DFT results

Sn$_3$PO$_4$F$_3$ in #146, -0.5% biaxial strain in the (0001) plane by HSE06@PBE => theoretical band gap 4.86 eV; vs experiment: Sn3PO4F3 (R3): optical gap 4.31 eV (at room temperature, by diffuse reflectance, on a powder)